First-principles data

orthorhombic MgCd₃F₈ (Immm, no. 71) was studied in HSE06, where its calculated band-gap energy equals 5.5 eV.
Experimentally, SiC (P63mc) has a formation enthalpy of -66.6 kJ/mol (4H). 4H-SiC (P63mc) (started as P63mc (form 1)) was studied in PBEsol (remark: doubtful: it includes the strain energy of another functional's geometry), where its formation energy per atom equals -0.3 eV/atom.
CuSn4 (Ccce) (+1.5% biaxial strain in the (010) plane) was studied in PBEsol (remark: doubtful), where its D(E) averaged from about 0.2 eV below to about 0.2 eV above EF equals 0.470 states/eV per atom and its total energy per atom referenced to zero strain equals 4.104 meV atom⁻¹.
monoclinic HgZnSeTe (P2, no. 3) was studied in MACE-MPA-0 (machine-learned potential), where its lowest optical phonon frequency at Γ (imaginary shown as negative) equals 18.61 cm^-1.
trigonal Zn₂SSe (P3m1, no. 156) (ε_biax = -0.5% in the (0001) plane) was studied in HSE06@PBE, where its calculated band-gap energy equals 2.4 eV.
tetragonal perovskite SrZrO₃ was studied in HSE06, where its calculated minimum vertical band gap equals 5.237 eV.
Within PBEsol, K2TaBiO6 (Fm-3m) is found to have a K0 of 152 GPa.
cubic TiCo₂Bi (Fm-3m, no. 225) was studied in PBE (remark: without LO-TO splitting), where its highest-frequency Γ mode without LO–TO splitting equals 172 cm^-1.
orthorhombic TaTiSi₂ (Cmmm, no. 65) was studied in PBEsol, where its formation energy per atom equals -0.4 eV/atom.
ScCa2TaO6 (Pmm2) (on the lattice of ScPb2TaO6) was studied in PBEsol, where its ⟨dNN⟩ equals 2.028 Å and its Ca-site bond length averaged over the 6 nearest neighbours equals 2.540 Å.
orthorhombic Pt₃NiSi₄ (Cmc2₁, no. 36) (ε_biax = -3% in the (001) plane) was studied in PBEsol, where its longest Ni bond length in the first coordination shell equals 2.916 Å and its εzz (z normal to the (001) plane) equals 3.036 %.
tetragonal AlAg (P4/nmm, no. 129) was studied in RPBE, where its calculated band-gap energy equals 0.0 eV.
IrNiGeSi (Pmc21) (+1.2% uniaxial strain along [001]) was studied in MS2, where its D(E) averaged from about 0.2 eV below to about 0.2 eV above EF equals 0.340 states/eV per atom.
Experiment gives MoO3 (orthorhombic alpha, Pnma) a highest zone-centre phonon of 994 cm⁻¹ (powder, micro-Raman). Within PBE+D3(BJ), orthorhombic MoO₃ (Ama2, no. 40) (remark: without LO-TO splitting) is found to have a highest-frequency Γ mode without LO–TO splitting of 966 cm^-1.
Within revPBE, Co2CuAl (P4/mmm) (remark: doubtful) is found to have an average vF of 1.931 10⁵ m/s.
rhombohedral Al₂SeS (R3m, no. 160) was studied in LDA, where its electron effective mass m* equals 0.43 m₀.
SnHfSiO6 (P2) was studied in SevenNet-l3i5 (machine-learned potential), where its formation energy per atom equals -2.4 eV/atom.
When Cs3Sb (alloy, Fd-3m) is measured, the band gap is 1.6 eV (300 K). Within GW (G0W0@PBEsol), cubic Cs₃Sb (Fm-3m, no. 225) is found to have a calculated minimum vertical band gap of 1.654 eV.
orthorhombic HfTaW (Imma, no. 74) was studied in SevenNet-0 (machine-learned potential), where its Hill shear modulus equals 38.13 GPa and its Young's modulus (Voigt–Reuss–Hill average) equals 107.2 GPa.
Within LDA, rhombohedral Tl₄C₂Ge (R3m, no. 160) is found to have a D(E) averaged from about 0.2 eV below to about 0.2 eV above EF of 0.392 states/eV per atom.
rock-salt ScN (ε_biax = +4.5% in the (001) plane) was studied in SCAN, where its lowest optical phonon frequency at Γ (imaginary shown as negative) equals 35.89 cm^-1.
Experimentally, unstrained ZnS0.5Te0.5 (alloy) has a band gap of 2.36 eV. Within PBE0@PBE, Zn2STe (P-4m2) (-2.25% biaxial strain in the (110) plane, other dimensions held) is found to have a calculated band-gap energy of 2.5 eV.
monoclinic SnZnSi₂O₆ (C2/c, no. 15) (ε_biax = +2.25% in the (100) plane, all other strains zero) was studied in HSE06@PBE, where its calculated minimum vertical band gap equals 4.385 eV.
Ge2Ga2Se5 (P-3m1) was studied in rVV10, where its D(E) averaged from about 0.2 eV below to about 0.2 eV above EF equals 0.183 states/eV per atom.